W2RuNi (P4/mmm) was studied in PET-OMat-S (machine-learned potential), where its G_H equals 119.8 GPa, its Young's modulus (Voigt–Reuss–Hill average) equals 313.8 GPa, its elastic stiffness coefficient c11 equals 353.9 GPa, its elastic stiffness coefficient c12 equals 265.8 GPa, its elastic stiffness coefficient c13 equals 203.4 GPa and its elastic stiffness coefficient c33 equals 418.1 GPa.
Experimentally, unstrained Mg3P2O8 (P21/c) has a volume of 10.99 Å³/atom (diffraction). Mg3P2O8 (Cmce) (-2% biaxial strain in the (001) plane) was studied in r2SCAN, where its atomic volume equals 10 Å3/atom.
Within HISS, In7Pb5 (Pmm2) (biaxially strained by +1.5% in the (001) plane) is found to have a DOS within ~0.4 eV of E_F of 0.414 states/eV per atom and a mean in-plane normal stress in the tension-positive convention of 0.560 GPa.
ScNbCo4 (F-43m) was studied in AM05 (remark: doubtful: it includes the strain energy of another functional's geometry), where its formation energy per atom equals -0.2 eV per atom.
Pb4CdTe5 (Immm) was studied in r2SCAN (remark: doubtful), where its orientationally averaged effective hole mass (harmonic average) equals 0.291 m_0.
Y4Ti3O12 (R-3) (same cell size and shape as La4Ti3O12) was studied in DD-RSH-CAM, where its calculated direct band gap equals 5.118 eV.
Within r2SCAN, Ru8GaGe2 (Immm) is found to have a Debye temperature Θ_D from the average sound velocity of 354.7 K.
Within HSE06, Cd2Hg3S5 (R3m) is found to have a cell parameter a of 4.184 Å, a lattice constant c of 51.18 Å, a density ρ of 6.336 g/cc, a mean nearest-neighbour distance of 2.559 Å, a d_min(Hg–first shell) of 2.564 Å and a maximum distance from Hg to its first-shell neighbors of 2.569 Å.
CdAsI (P21/m) (-1.5% biaxial strain in the (001) plane) was studied in TASK, where its DOS within ~0.2 eV of E_F equals 0.166 states/eV per atom.
Within PBEsol, BaSr2CaS4 (Cmmm) (biaxially strained by -3% in the (001) plane) is found to have an orientationally averaged effective hole mass (harmonic average) of 0.492 m_0, a strain-induced change in total energy of 17.40 meV per atom and a mean in-plane normal stress in the tension-positive convention of -3.477 GPa.
TiTa2Cu (P4mm) was studied in PBEsol, where its DOS within ~0.2 eV of E_F equals 0.951 states/eV per atom and its Fermi-surface average of v_F equals 3.632 10⁵ m/s.
Pd2Pt2Cu (Cmcm) was studied in r2SCAN, where its DOS within ~0.2 eV of E_F equals 1.424 states/eV per atom.